DFT results

| Crystal | Space group | Theory | Remark | Heat of formation [eV/atom] | experiment |
|---|---|---|---|---|---|
| MgNiGa | I4mm | DFT (LDA) | doubtful: it includes the strain energy of another functional's geometry | -0.30 | - |
| Sr2Ca2Sb2S | I4/mmm | MACE-MPA-0 (machine-learned potential) | - | -1.34 | - |
| Y4PbPTe2 | Imma | DFT (LDA) | doubtful: it includes the strain energy of another functional's geometry | -1.22 | - |
| Sn2As2Se5 | P-3m1 | r²SCAN+D3(BJ) | - | -0.22 | - |
| ordered AgBa0.5Sr0.25Ca0.25Bi | C2/m | AM05 | doubtful: it includes the strain energy of another functional's geometry | -0.63 | - |
| CuNi2IO6 | R3 | DFT-PBEsol | doubtful | -0.54 | - |
| Au5Ag | P-62m | DFT (LDA) | - | -0.03 | - |
| ordered SrZr0.5Ti0.5O3 | Fm-3m | RPA@r²SCAN | - | -3.47 | - |
| CaPbSn2O6 | P4/mmm | DFT (LDA) | doubtful: it includes the strain energy of another functional's geometry | -2.00 | - |
| Sc3Co4Zn | R-3m | DFT-PBEsol | - | -0.28 | - |
| InGaWO6 | P-31c | vdW-DF-cx | doubtful: it includes the strain energy of another functional's geometry | -2.09 | - |
| Hf5Al2C3 | R-3m | AM05 | doubtful: it includes the strain energy of another functional's geometry | -0.80 | - |
| In7PAs4Sb2 | R3m | hybrid DFT (HSE06) | - | -0.29 | - |
| C6H8N3S5Re | P-1 | r²SCAN+rVV10 | doubtful: it includes the strain energy of another functional's geometry | -0.17 | - |
| NiPt | Amm2 | PET-OMat-S (machine-learned potential) | - | -0.02 | NiPt (P4/mmm): formation enthalpy = -19 kJ/mol (298 K, calorimetry) |
| SrLaVO4 | Cmmm | DFT (r2SCAN) | - | -3.21 | - |